According to hybrid DFT (HSE06), RhPtO2 (No. 166) has an average volume per atom of 11.7 Å3/atom. At the PET-OMat-S (machine-learned potential) level, ordered Al2Sn0.5Si0.5Se (No. 82) shows an average volume per atom of 25.8 Å3/atom. At the MACE-MPA-0 (machine-learned potential) level, Ga6N2P3As (P3m1) (+1% biaxial strain in the (0001) plane) shows an average volume per atom of 18.3 Å3/atom. At the hybrid DFT (HSE06) level, Cu3Sn (No. 194) shows an average volume per atom of 14.4 Å3/atom. In experiments on Cu3Sn (Cmcm), the volume is 14.27 Å³/atom (293 K, diffraction). According to DFT (PBEsol), Pb3P4 (No. 215) has an average volume per atom of 25.7 Å3/atom. According to PET-OMat-S (machine-learned potential), ScHfSn (No. 129) has an average volume per atom of 23.4 Å3/atom. At the DFT (r2SCAN) level, TaRuAl (No. 74) shows an average volume per atom of 15.2 Å3/atom. According to optB88-vdW, ordered PbSe0.5Te0.5 (No. 166) (biaxially strained by -1.5% in the (0001) plane) has an average volume per atom of 33.3 Å3/atom. According to DFT (r2SCAN), PbZn3STe3 (No. 160) has an average volume per atom of 29.7 Å3/atom. At the hybrid DFT (HSE06) level, 15R-carborundum (-0.8% uniaxial deformation along [11-20]) shows an average volume per atom of 10.2 Å3/atom. In the lab, unstrained SiC (P3m1) shows a volume of 10.34 Å³/atom (diffraction). According to hybrid DFT (HSE06), LaAg4Ga2 (No. 139) has an average volume per atom of 19.7 Å3/atom. According to DFT (r2SCAN), ordered VSi0.75Ge0.25 (No. 146) has an average volume per atom of 13.4 Å3/atom.